First-principles data

Q: What does r²SCAN give for cubic indium(III) oxide?
A: The formation energy is -1.9 eV atom⁻¹.
Experimentally, In2O3 (Ia-3) has a formation enthalpy of -925.8 kJ/mol (298 K, Kubaschewski thermochemical tables).

Q: What does r²SCAN give for orthorhombic bismuth indate (No. 62)?
A: The formation energy is -1.5 eV atom⁻¹.

Task: estimate the r²SCAN result for orthorhombic Bi2TeO6 (No. 19).
Answer: formation energy -1.3 eV atom⁻¹

Q: What does r²SCAN give for orthorhombic CsPt5SbTe2 (No. 65)?
A: The formation energy is -0.4 eV atom⁻¹.